Calculated properties

1. orthorhombic C2N2Te3 (Pnma): r2SCAN+D3(BJ) lattice constant a 10.20 angstrom, lattice constant b 14.66 angstrom, c-axis lattice parameter 4.784 angstrom, density 4.037 g/cm³, ⟨dNN⟩ 1.643 angstrom, smallest first-neighbour distance of tellurium 2.059 angstrom
2. MnCN2 (R-3m): r2SCAN lattice constant a 3.321 angstrom, c-axis lattice parameter 14.30 angstrom, density 3.463 g/cm³, ⟨dNN⟩ 1.483 angstrom; vs lab value: a = 3.358, c = 14.347 Å (293 K, X-ray diffraction)
3. monoclinic Ag5Pd4 (C2/m), ε_biax = -0.75% in the (001) plane: r2SCAN lattice constant a 8.852 angstrom, lattice constant b 4.008 angstrom, c-axis lattice parameter 8.535 angstrom, density 11.07 g/cm³, ⟨dNN⟩ 2.805 angstrom, smallest first-neighbour distance of silver 2.800 angstrom
4. tetragonal Cu3Ni3Co (I4mm): PBEsol lattice constant a 2.459 angstrom, c-axis lattice parameter 24.98 angstrom, density 9.363 g/cm³, ⟨dNN⟩ 2.448 angstrom
5. TiVN2 (R-3m), -1.5% biaxial strain in the (0001) plane: r2SCAN lattice constant a 2.913 angstrom, c-axis lattice parameter 29.13 angstrom, density 5.902 g/cm³, ⟨dNN⟩ 2.064 angstrom, smallest first-neighbour distance of nitrogen 2.045 angstrom, maximum first-shell N–neighbour separation r_max 2.104 angstrom
6. AuAsS (Pca21), -1.5% biaxial strain in the (001) plane: HSE06+D3 lattice constant a 7.915 angstrom, lattice constant b 5.713 angstrom, c-axis lattice parameter 5.670 angstrom, density 7.875 g/cm³, ⟨dNN⟩ 2.301 angstrom, smallest first-neighbour distance of arsenic 2.249 angstrom
7. tetragonal Ga2Fe5Si (I4/mmm), ε_biax = +1.5% in the (001) plane: PBEsol lattice constant a 3.993 angstrom, c-axis lattice parameter 11.12 angstrom, density 8.367 g/cm³, ⟨dNN⟩ 2.407 angstrom, smallest first-neighbour distance of silicon 2.389 angstrom, maximum first-shell Si–neighbour separation r_max 2.389 angstrom
8. monoclinic Sn4CuAuPd4 (Pm), uniaxial [010] strain of +3.6%: r2SCAN lattice constant a 5.497 angstrom, lattice constant b 4.619 angstrom, c-axis lattice parameter 7.547 angstrom, density 10.06 g/cm³, ⟨dNN⟩ 2.650 angstrom, smallest first-neighbour distance of palladium 2.568 angstrom